{"formula": "LaCuP", "sg": "P63/mmc", "case": "on the lattice of LaPdP", "xc": "PBEsol", "DOS within ~0.2 eV of E_F [states/eV per atom]": 0.875, "G_Hill [GPa]": 48.18, "aggregate Young's modulus Y (VRH) [GPa]": 120.2, "C11 [GPa]": 148.6, "C12 [GPa]": 31.50, "C13 [GPa]": 61.69}
{"formula": "BaCaSnBiO6", "sg": "F-43m", "case": "at p = 12 GPa", "xc": "r2SCAN", "DOS within ~0.2 eV of E_F [states/eV per atom]": 0.102}
{"formula": "RuPdSb", "sg": "F-43m", "xc": "PBEsol", "DOS within ~0.2 eV of E_F [states/eV per atom]": 0.554, "average band velocity magnitude at E_F [10⁵ m/s]": 5.408, "G_Hill [GPa]": 53.84, "aggregate Young's modulus Y (VRH) [GPa]": 145.9, "C11 [GPa]": 236.0, "C12 [GPa]": 132.9}
{"formula": "Lu3PdNi2", "sg": "P4/mmm", "case": "biaxial ε_∥ = -2%, (100) plane", "xc": "HSE06", "DOS within ~0.2 eV of E_F [states/eV per atom]": 0.459, "E_strained − E_unstrained [meV per atom]": 9.248, "⟨σ_∥⟩ (tension positive) [GPa]": -4.258}
{"formula": "NbMoB2", "sg": "Amm2", "xc": "mBEEF", "DOS within ~0.2 eV of E_F [states/eV per atom]": 0.375, "average band velocity magnitude at E_F [10⁵ m/s]": 5.687}
{"formula": "IrPtAg2Al4", "sg": "P4mm", "case": "-1.5% uniaxial strain along [100]", "xc": "r2SCAN", "DOS within ~0.2 eV of E_F [states/eV per atom]": 0.265, "E_strained − E_unstrained [meV per atom]": 1.715, "uniaxial stress (tension positive) [GPa]": -2.385}
{"formula": "Ni3Au2CuSn2", "sg": "Pm", "case": "uniaxial strain ε = -1.2% along [100]", "xc": "HSE06", "DOS within ~0.2 eV of E_F [states/eV per atom]": 0.335}
{"formula": "TcPt3O6", "sg": "Cmmm", "xc": "vdW-DF3-opt1", "DOS within ~0.2 eV of E_F [states/eV per atom]": 0.462}
{"formula": "Sc2ZrPd", "sg": "P4/mmm", "xc": "TASK", "DOS within ~0.2 eV of E_F [states/eV per atom]": 0.996, "average band velocity magnitude at E_F [10⁵ m/s]": 3.305}
{"formula": "CoPt3", "sg": "Pm-3m", "xc": "r2SCAN+SOC", "remark": "doubtful: the run may have ended in a false, metastable or unconverged electronic or spin state", "DOS within ~0.2 eV of E_F [states/eV per atom]": 1.401, "maximum local spin moment [μB]": 2.216, "measured": "ordered moment 1.64 μB (for Co, polarized neutron diffraction)"}
{"formula": "Pt4Zn3Al", "sg": "I4/mmm", "xc": "TM", "DOS within ~0.2 eV of E_F [states/eV per atom]": 0.215}
{"formula": "UAs", "sg": "Fm-3m", "xc": "LDA", "DOS within ~0.2 eV of E_F [states/eV per atom]": 3.253, "average band velocity magnitude at E_F [10⁵ m/s]": 1.172, "spin polarization near E_F [%]": 68.22, "maximum local spin moment [μB]": 1.561, "energy difference ΔE with respect to the Pm-3m phase [meV per atom]": -123.0, "measured": "ordered moment 2.1 μB (NaCl type, for U, type f1 magnetic phase, neutron diffraction)"}
{"formula": "Zr3Zn4Si2", "sg": "P-62m", "xc": "HSEsol+SOC", "DOS within ~0.2 eV of E_F [states/eV per atom]": 0.507}
{"formula": "Cd4SnSe2Te3", "sg": "R-3m", "case": "on the lattice of Pb4SnSe2Te3", "xc": "optPBE-vdW", "remark": "doubtful", "DOS within ~0.2 eV of E_F [states/eV per atom]": 0.373}
{"formula": "W8Re", "sg": "I4/mmm", "xc": "HSE12s", "DOS within ~0.2 eV of E_F [states/eV per atom]": 0.442}
{"formula": "WCu", "sg": "Pmma", "case": "in the WIr lattice", "xc": "HSE06", "DOS within ~0.2 eV of E_F [states/eV per atom]": 0.483, "average band velocity magnitude at E_F [10⁵ m/s]": 5.450}